* AuHfMgPd in F-43m: r2SCAN ε″ (interband, 3 eV) 7.8, ε″ (interband, 5 eV) 7.9
* β-FeB in Pnma: r2SCAN net spin moment 0.0 μB/atom [measured: saturation moment per atom = 0.549 μB (powder, magnetometry)]
* Co2IrRuTa2Zn2 in P-4m2: r2SCAN bulk elastic modulus 222 GPa
* BaS in P63/mmc: r2SCAN+rVV10 E(VB) − E(VB−1) 0.70 eV
* CoF6InTl in C2/m: r2SCAN+U dNN(Co–F) 1.97 Å, dNN(In–F) 2.07 Å, dNN(Tl–F) 2.51 Å
* F5ORb2TlV in I4mm: r2SCAN+U theoretical electronic band gap 2.4 eV
* BiO6RuSb in P-31c: r2SCAN number of electrons in occupied 5s states per Sb atom 0.7, centre of gravity of the occupied Sb 5s states with respect to the top of the valence band -9.26 eV, number of electrons in occupied 5p states per Sb atom 1.0, centre of gravity of the occupied Sb 5p states with respect to the top of the valence band -6.46 eV, number of electrons in occupied 2p states per O atom 5.0, centre of gravity of the occupied O 2p states with respect to the top of the valence band -4.51 eV
* AgHgSe in C2/m: r2SCAN+rVV10 Bader volume averaged over Ag sites 21.2 Å3, Bader volume averaged over Hg sites 26.3 Å3, Bader volume averaged over Se sites 26.1 Å3
* AgCu2PdCl8 in P2/m: r2SCAN+U+rVV10 Bader volume averaged over Ag sites 17.2 Å3, Bader volume averaged over Cu sites 11.4 Å3, Bader volume averaged over Pd sites 16.7 Å3, Bader volume averaged over Cl sites 26.9 Å3
* La4RuZn in F-43m: r2SCAN average volume per atom 29 Å3/atom
* Co3La2O9Sr in C2/c: r2SCAN+U ΔEf -2.3 eV/atom
* SnTi2Zn5 in Pbam, recoil-free γ-ray resonance absorption by tin-119: r2SCAN Sn Mössbauer isomer shift with respect to CaSnO3 or SnO2 1.80 mm/s, tin quadrupole splitting Δ -1.70 mm/s, main component Vzz of the EFG tensor at Sn 20.5 ×10²¹ V/m², EFG asymmetry parameter η at the Sn site 0.12